Calculated properties

formula  space group  theory  result  experimental value
Zr3Al  Pm-3n  DFT (PBEsol)  atomic volume 20.6 Å³ per atom  Zr3Al (Pm-3m): volume = 21.18 Å³/atom (diffraction)
Ge2VSbTe5  P3m1  rVV10  E_form -0.10 eV atom⁻¹  -